Computed values

With DFT-PBEsol, we obtain for Zn substituting for As (site 1 of 3) in Ba2AuCu3As4 (C222) (1 in 12) a density of electronic states g(E) within roughly 0.4 eV on either side of the Fermi level of 0.340 states/eV per atom. With HSE12, we obtain for a neutral Mn-on-Ga antisite defect (Mn_{Ga}) in GaMnMoN (P-3m1) (32-atom cell) a total spin moment per cell of 31.26 Bohr magnetons and a highest spin magnetic moment among all atomic sites of 4.188 Bohr magnetons. Calculations on a neutral Cl self-interstitial (Cl_{i}) in MoFr2OCl5 (I4mm) (36-atom cell) with hybrid DFT (HSE06) yield a theoretical largest energy gap near the Fermi level of 2.412 eV and a highest spin magnetic moment among all atomic sites of 0.902 Bohr magnetons. With DFT (r2SCAN), we obtain for SnGe3S2Se2(11-20) (R3m) (7.8 Å film) (remark: doubtful: it includes the strain energy of another functional's geometry) a surface energy of 0.10 J/m2. Calculations on Zn substituting for Al in AuAl (I4/mcm) (1 in 16) with WC yield a density of electronic states g(E) within roughly 0.4 eV on either side of the Fermi level of 0.269 states/eV per atom. Calculations on the (100) surface of Sr7Ca3 (P-1) (11.1 Å film) with hybrid DFT (HSE06) yield an E_vac − E_F of 2.52 eV. Calculations on Ag2PdCoF6 (P-1) with EV93 yield a net spin moment of 0.30 μB per atom. With DFT (r2SCAN), we obtain for TaNaN2(110) (I-42d) (15.0 Å film) an E_vac − E_VBM of 3.92 eV. With hybrid DFT (HSE06), we obtain for a neutral As-on-Ni antisite in NiZnAs (F-43m) (24-atom cell, from the pure elements) (remark: doubtful: it includes the strain energy of another functional's geometry) a formation energy of 1.88 eV. With DFT-PBEsol, we obtain for La2AsTe (P4/mmm) an elastic Debye temperature θ_D of 249.4 K. With DFT (r2SCAN), we obtain for Sn on the Sb site (Sn_{Sb}) in a sheet of Bi2Sb2Ga2Te9 (1 in 4) a lattice parameter along the a axis of 4.247 angstrom, a thickness excluding van der Waals radii of 7.999 angstrom, an average nearest-neighbor distance at the 6-coordinate dopant site of 3.110 angstrom and a change in the in-plane area per atom of -0.340 %. With hybrid DFT (HSE06), we obtain for GaB4As5 (Imm2) (remark: doubtful) a CBM effective mass of 0.28 m_e. With DFT (LDA), we obtain for CuMgP(10-10) (P63mc) (6.8 Å film) (remark: doubtful: it includes the strain energy of another functional's geometry) a surface energy of 1.38 J/m2. With DFT-PBEsol, we obtain for NiPtCoFe (I-4m2) a net spin moment of 1.37 μB per atom. In the lab, NiPtCoFe (alloy, Fm-3m) shows a saturation moment per atom of 1.452 μB (50 K, isothermal magnetization). Calculations on Co2HfCSi (Cmcm) with TASK yield a density of electronic states g(E) within roughly 0.4 eV on either side of the Fermi level of 0.672 states/eV per atom. Calculations on the (001) surface of Sc2NO (C2/c) (4.4 Å film) with DFT (r2SCAN) yield a density of electronic states g(E) within roughly 0.2 eV on either side of the Fermi level of 0.521 states/eV per atom. Calculations on L12 Ir3Nb(311) (7.0 Å film) with hybrid DFT (HSE06) yield an E_vac − E_F of 4.61 eV. With r²SCAN+D3(BJ)-ATM, we obtain for Sb on the vanadium site (Sb_{V}) in V2WTaSe8 (Imm2) (1 in 4) a density of electronic states g(E) within roughly 0.4 eV on either side of the Fermi level of 0.391 states/eV per atom, a spin polarisation in the vicinity of the Fermi level of 9.84 %, a total spin moment per cell of 3.751 Bohr magnetons and a highest spin magnetic moment among all atomic sites of 1.339 Bohr magnetons. With MACE-MPA-0 (machine-learned potential), we obtain for Pd6BiAs (C2/m) (remark: doubtful: this method may have relaxed the cell to another structure than the given one) a volume of 16.9 Å³/atom. Calculations on W substituting for Ta in TaTe4 (P4/mcc) (1 in 8) with r²SCAN+D3(BJ) yield a theoretical energy of the lowest unoccupied state relative to the highest occupied state of 0.000 eV. With DFT-PBEsol, we obtain for CdAuRbS2(001) (Pcca) (3.5 Å film) an E_vac − E_VBM of 4.93 eV. Calculations on Pb substituting for Al in Nb2AlC MAX phase (P63/mmc) (1 in 8) with WC (remark: doubtful: it includes the strain energy of another functional's geometry) yield a substitution energy E_sub of 1.15 eV. With DFT-PBEsol, we obtain for PdMnYSi2(100) (I-4m2) (8.0 Å film) (remark: doubtful) an E_vac − E_F of 4.24 eV. Calculations on In6Cu7(10-11) (R-3m) (8.9 Å film) with DFT-PBEsol yield a density of electronic states g(E) within roughly 0.2 eV on either side of the Fermi level of 0.313 states/eV per atom.